Calculated properties

We ran AM05 on ordered Si$_{0.5}$Ge$_{0.5}$ in Pmma (-1% (010) biaxial strain) and found that its strain energy is 2.476 meV/atom and its mean in-plane stress (negative in compression) is -1.849 GPa. When TiHfSr$_{2}$O$_{6}$ in P4/mmm (-1.5% biaxial (100) strain at constant perpendicular cell length) is calculated with PBEsol, the reciprocal of the direction-averaged inverse hole effective mass is 1.179 m₀, the strain energy is 8.488 meV/atom and the mean in-plane stress (negative in compression) is -6.965 GPa. When Al$_{2}$GaScN$_{4}$ in Pm (-1.6% (001) biaxial strain) is calculated with mBJ (remark: doubtful), the reciprocal of the direction-averaged inverse hole effective mass is 1.351 m₀. We ran PET-OMat-S (machine-learned potential) on CsO$_{3}$Cl in R3m and found that its volume per atom is 21.4 Å³ per atom. As measured, it has a volume of 19.67 Å³/atom (298 K, diffraction).